PdSi (P213) by r²SCAN -> mean formation energy of a set of vacancies -1.38 eV
Lu15ScO16Se8 (Cm, no. 8), (010) facet by r²SCAN -> specific surface energy 1.05 J/m2
Sr2MoO4 (Cmce, no. 64) by r²SCAN+U -> formation enthalpy -2.77 eV atom⁻¹
SrCu3Sn4O12 (Im-3) by r²SCAN, at 300 K with vibrations -> phonon-corrected volume V at room temperature from the r2SCAN meta-GGA 11.50 Å³ per atom
Mg2BN2Br (C2/c, no. 15) by r²SCAN -> volume 15.4 Å³ per atom
SrPd3In2 (P6/mmm, no. 191), (11-21) facet by r²SCAN -> specific surface energy 1.02 J/m2
Ba2SbH (P4/nmm, no. 129) by r²SCAN+rVV10 -> G 22 GPa, Young's modulus E 55 GPa
FeSi2 (Cmce), no spin by r²SCAN -> volume 12.2 Å³ per atom [expt.: FeSi2 (Cmce): volume 12.54 Å³/atom (diffraction)]
ZrNiZn4 (Pmma, no. 51) by r²SCAN -> formation enthalpy -0.28 eV atom⁻¹
SrRuF6 (P-1, no. 2) by r²SCAN (remark: the magnetic order is undecided) -> maximum local magnetic moment 1.16 μB, magnetization 0.00 T, energy advantage of parallel spin alignment over the best alternative arrangement 0.0 meV per magnetic atom
AgAsO3 (R-3, no. 148), (0001) facet by r²SCAN -> specific surface energy 0.54 J/m2
Cu2CdGeTe2S2 (C2, no. 5) by an optimally tuned hybrid (PBE-based) -> optimally tuned short-range exact-exchange fraction 26.1 %, quadratic spread of the Wannier function used to tune the functional 0.74 Å²